We ran r2SCAN on CoRhZnB (P21) and found that its atomic volume is 11 Å³/atom.

When BaLaNiRuO6 (I-4) is calculated with r2SCAN+rVV10, the atomic volume is 12 Å³/atom.

When MgCdZn₂O₄ (I4̄m2) is calculated with r2SCAN, the atomic volume is 11 Å³/atom.

We ran r2SCAN on SrMg2Y (P4/mmm) and found that its atomic volume is 32 Å³/atom.

When Cu2HgGeTe4 (Pmn21) is calculated with PBEsol, the atomic volume is 28 Å³/atom.

We ran PET-OMAD-S (machine-learned potential) on Al₂SbAs (Cmmm) and found that its atomic volume is 27 Å³/atom.

When HfS₂Br₂ (C2/m) is calculated with r2SCAN+D3(BJ), the atomic volume is 26 Å³/atom.

When MoWTe₄ (Pmn2₁) is calculated with r2SCAN+D3(BJ), the atomic volume is 26 Å³/atom.

We ran SevenNet-0 (machine-learned potential) on RbO₃ (P2₁/c) and found that its atomic volume is 19 Å³/atom.

We ran PBEsol on BaSn2Te3 (P-3m1) and found that its atomic volume is 35 Å³/atom.

When CaMoO₄ (P4/nbm) is calculated with PBEsol, the atomic volume is 13 Å³/atom. Measurements on CaMoO4 (I41/a) find a volume of 12.98 Å³/atom (diffraction).

We ran EAM (force field) on Ta₆WMo₅ (Immm) and found that its atomic volume is 17 Å³/atom.

We ran PBEsol on Nb₂O₅ (P1̄) (remark: doubtful: it relaxed to a cell whose proportions differ from the given one's by over 8%) and found that its atomic volume is 14 Å³/atom. Experiment gives Nb2O5 (C2/c) a volume of 11.91 Å³/atom (diffraction).

When MgHf₄In₅ (P4/mmm) is calculated with PET-OMAD-S (machine-learned potential), the atomic volume is 21 Å³/atom.

We ran Tersoff (force field) on Si₂C (P2/m) (remark: doubtful: it relaxed to a cell whose proportions differ from the given one's by over 8%) and found that its atomic volume is 13 Å³/atom.

We ran SevenNet-l3i5 (machine-learned potential) on HfZr₂N (C2/m) and found that its atomic volume is 18 Å³/atom.

When FeIr₃Ga₂ (P4/mmm) is calculated with PBEsol, the atomic volume is 14 Å³/atom.

When CaMg₂Tl₄Al₂ (C2/m) is calculated with PBEsol, the atomic volume is 24 Å³/atom.

We ran PBEsol on Na₄Ta₃NbSe₆Te₂ (Cm) and found that its atomic volume is 21 Å³/atom.

When Nb₆Cu₇ (R3̄m) is calculated with r2SCAN, the atomic volume is 14 Å³/atom.

We ran HSE06 on RbAg₃Se₂ (C2/m) and found that its atomic volume is 26 Å³/atom. Measurements on it find a volume of 24.75 Å³/atom (diffraction).

We ran PET-OMat-S (machine-learned potential) on CaSn4Se6 (Cmm2) and found that its atomic volume is 28 Å³/atom.

When Sc₂SnO₂ (I4/mmm) is calculated with SG4, the atomic volume is 17 Å³/atom.

When PdAuIn₂ (P3̄m1) is calculated with PBEsol, the atomic volume is 21 Å³/atom.